Computed values

formula, symmetry, theory, volume [Å³ per atom], observed
CdHgZnS3, No. 4, r²SCAN+D3(BJ), 23, -
Ti3WRu2, No. 123, DFT (PBEsol), 15, -
KLiS, No. 129, hybrid DFT (HSE06), 22, -
Li3Tl2Br5, No. 12, PET-OMat-S (machine-learned potential), 29, -
Rb4OBr2, No. 139, hybrid DFT (HSE06), 37, volume = 36.52 Å³/atom (diffraction)
HfSnTe2, No. 99, rVV10, 28, -
Ta3S4, No. 176, DFT (r2SCAN), 19, -
HfZrS2Te2, No. 8, r²SCAN+D3(BJ)-ATM+SOC, 27, -
CaCuBi, No. 186, MACE-MPA-0 (machine-learned potential), 24, -
CaZn3Ga, No. 42, DFT (r2SCAN), 19, -
BaMg5Ni2, C2/m, PET-OMat-S (machine-learned potential), 23, -
TaNb2W13, No. 38, DFT (r2SCAN), 16, -
BaYBi, No. 139, PET-OMAD-S (machine-learned potential), 36, -
NbMo4PtAl2, No. 6, r²SCAN+D3(BJ), 15, -
rock-salt AgCl, Fm-3m, DFT-LDA, 20, volume = 21.33 Å³/atom (diffraction)
TiVCoAl, No. 216, MACE-MPA-0+D3(BJ) (machine-learned potential), 13, -
K2HfF6, P-62m, DFT-LDA, 13, -
ZnHgSe2, No. 8, vdW-DF2, 30, -
PtNi2Sn4, No. 166, DFT (r2SCAN), 19, -
Ag2Nb2SeS5, No. 8, DFT (r2SCAN), 19, -
TaNbSbO7F, No. 38, DFT-LDA, 12, -
Cd2TiO4, No. 95, DFT (PBEsol), 13, -
Zr2VCo3, No. 166, hybrid DFT (HSE06), 14, -
TaNi6Cu5, No. 10, r²SCAN+rVV10, 11, -